DFT results

Within PBE, Sn2P2Se6 (space group P21/c) is found to have a V/N of 27.2 Å³ per atom. Experimentally, it has a volume of 25.23 Å³/atom (diffraction).
K2EuGeSe5 (space group P21/c) was studied in optB86b-vdW, where its V/N equals 28.5 Å³ per atom. In the lab, K2EuGeSe5 (P21/c) shows a volume of 29.22 Å³/atom (167 K, diffraction).
σ-Ta2Al (space group P42/mnm) was studied in PBE, where its V/N equals 17.2 Å³ per atom.
Within r²SCAN0, orthorhombic ZnGeN2 is found to have a V/N of 11.2 Å³ per atom. Measurements on ZnGeN2 (Pna21) find a volume of 11.40 Å³/atom (diffraction).
Within AM05, BeI2 (space group I41/acd) (remark: it relaxed far from the starting structure) is found to have a V/N of 39.4 Å³ per atom. Experimentally, it has a volume of 33.01 Å³/atom (diffraction).
Na2CdSnS4 (space group C2) was studied in PBEsol, where its V/N equals 26.3 Å³ per atom.
Within vdW-DF-cx, Ba3Ho2P4S16 (space group Pbcn) is found to have a V/N of 24.0 Å³ per atom. Experiment gives it a volume of 24.58 Å³/atom (293 K, diffraction).
Within LAK, tetragonal Fe2B (space group I4/mcm) is found to have a V/N of 9.6 Å³ per atom. In experiments on it, the volume is 9.24 Å³/atom (diffraction).
Within r²SCAN, at 300 K with vibrations, Ba2YCu4O8 (space group Cmmm) is found to have a V/N of 13.6 Å³ per atom. As measured, it has a volume of 13.42 Å³/atom (11 K, diffraction).
monoclinic GeP (space group C2/m) was studied in MS2, where its V/N equals 23.0 Å³ per atom. When it is measured, the volume is 20.75 Å³/atom (90 K, diffraction).
YAu3 (space group Pmmn) was studied in r²SCAN+D4, where its V/N equals 19.6 Å³ per atom.
monoclinic NaNiO2 was studied in B3LYP, where its V/N equals 10.1 Å³ per atom. In the lab, NaNiO2 (C2/m) shows a volume of 9.98 Å³/atom (diffraction).
Ni2NbAl (space group Fm-3m) was studied in revTPSS, where its V/N equals 13.0 Å³ per atom.
pyrite-type ZnS2 was studied in r²SCAN+D4, where its V/N equals 17.3 Å³ per atom.
AlBr3 (space group P21/c) was studied in revPBE (remark: it relaxed far from the starting structure), where its V/N equals 67.9 Å³ per atom. In the lab, it shows a volume of 33.86 Å³/atom (diffraction).
marcasite-type RuAs2 (space group Pnnm) was studied in vdW-DF-cx, where its V/N equals 16.7 Å³ per atom. Experimentally, it has a volume of 16.61 Å³/atom (diffraction).
alpha-Y was studied in vdW-DF2, where its V/N equals 33.6 Å³ per atom. Experimentally, Y (P63/mmc) has a volume of 33.18 Å³/atom (diffraction).
Within r2SCAN, CeNiC2 (space group Amm2) is found to have a V/N of 13.2 Å³ per atom.
Within vdW-DF2, Cs2PdSe8 (space group I41/acd) is found to have a V/N of 37.4 Å³ per atom.
monoclinic B2S3 (space group P21/c) was studied in LDA, where its V/N equals 18.3 Å³ per atom. In experiments on it, the volume is 20.04 Å³/atom (diffraction).
elpasolite Cs2NaBiCl6 was studied in BLYP, where its V/N equals 35.7 Å³ per atom. As measured, it has a volume of 31.87 Å³/atom (298 K, diffraction).
Within LAK, K3B6O10Cl (space group R3m) is found to have a V/N of 12.9 Å³ per atom. Experiment gives it a volume of 12.91 Å³/atom (293 K, diffraction).
K2Mg(CO3)2 (space group R-3m) was studied in PBE0, where its V/N equals 12.3 Å³ per atom.
Within AM05, L12 TiRh3 is found to have a V/N of 13.7 Å³ per atom. Measurements on it find a volume of 13.96 Å³/atom (diffraction).
Within r²SCANh, B11 TiAg (space group P4/nmm) is found to have a V/N of 17.1 Å³ per atom. In the lab, TiAg (P4/mmm) shows a volume of 17.17 Å³/atom (diffraction).
Within LAK, AlB2-type MgB2 is found to have a V/N of 9.5 Å³ per atom. Measurements on it find a volume of 9.68 Å³/atom (diffraction).
Within rVV10, Cs2CrO4 (space group Pnma) is found to have a V/N of 21.0 Å³ per atom. Measurements on Cs2CrO4 (Pnma) find a volume of 20.71 Å³/atom (diffraction).
zinc-blende GaP (space group F-43m) was studied in revTPSS, where its V/N equals 20.4 Å³ per atom. Experiment gives it a volume of 20.24 Å³/atom (diffraction).
Within PBE0, BaSm2ZnO5 (space group Pnma) is found to have a V/N of 14.6 Å³ per atom. Experimentally, BaSm2ZnO5 (Pnma) has a volume of 14.64 Å³/atom (diffraction).
Bi2O2Se (space group I4/mmm) was studied in HSE06+D3, where its V/N equals 17.6 Å³ per atom. In the lab, Bi2O2Se (I4/mmm) shows a volume of 18.49 Å³/atom (diffraction).
Within HSE06+D3, Bi4GeTe7 (space group P-3m1) is found to have a V/N of 31.2 Å³ per atom.
Within AM05, LuNi (space group Pnma) is found to have a V/N of 18.0 Å³ per atom.